DFT results

Ge2SiN4 [Cc, #9], neutral nitrogen self-interstitial (N_i), 28-atom cell, from the pure elements / PBEsol / energy of formation 3.6 eV
MoB4 [Immm, #71], (110) face, 10.1 Å film / PET-OMat-S (machine-learned potential) / surface energy γ 1.9 J/m²
NiAl6 [R-3m, #166] / LDA / DOS within ~0.2 eV of EF 0.389 states/eV per atom
Cs2MnHF5 [I4mm] / r2SCAN (remark: doubtful: it includes the strain energy of another functional's geometry) / mixing energy relative to Cs2MnF6 and Cs2MnH6 in the Fm-3m structure -22.03 meV/atom
ZrRuP [Pnma, #62], sulfur on the phosphorus site (S_P), 1 in 8 / TPSS (remark: doubtful: it includes the strain energy of another functional's geometry) / substitution energy 0.8 eV
α-CsCl [Pm-3m], (110) surface, 11.5 Å film / revPBE (remark: doubtful: it includes the strain energy of another functional's geometry) / surface energy γ 0.1 J/m²
ZrAlN2 [P-3m1, #164], carbon on the nitrogen site (C_N), 25% C / PBE / DOS within ~0.4 eV of EF 0.214 states/eV per atom
In2GaTe2Se [P3m1], Pb substituting for In (next to 6 Te), 25% Pb / r2SCAN / DOS within ~0.4 eV of EF 0.304 states/eV per atom
AlGa2B3N6 [Cm, #8], (010) face, 8.6 Å film / PBEsol (remark: doubtful: the cells may differ in a second way, such as a distortion that only some of them made, so their differences needn't come from the stated change) / calculated band gap Eg 2.2 eV
gamma-Ge3N4 [Fd-3m], neutral N vacancy, 28-atom cell, N-rich / PET-MAD-S 1.6 (machine-learned potential) / energy of formation 2.2 eV
α-GeSe [Pnma, #62], nanosheet, 2 layers / HSE06@PBE / E_vac − E_CBM 3.3 eV; vs experimental value: GeSe (Pnma): electron affinity = 4.27 eV (ionisation energy less the band gap)
MgCd4ZnSe6 [Pm], Te substituting for Se (site 2 of 6), 1 in 12 / MACE-MPA-0 (machine-learned potential) / substitution energy 0.5 eV
Hf4ZrS10 [C2/m, #12], nanosheet, 2 layers / r2SCAN+rVV10 / E_vac − E_CBM 5.3 eV
MnCoP [Pnma], (010) surface, 6.8 Å film / PBEsol / E_vac − EF 4.6 eV
GaBP2 [P3m1], (11-20) surface, 7.1 Å film / WC / E_vac − E_CBM 4.2 eV
Hg2SO4 [P2/c, #13] / LDA / calculated widest DOS gap near the Fermi level EF 1.895 eV / calculated HOMO-LUMO gap 1.895 eV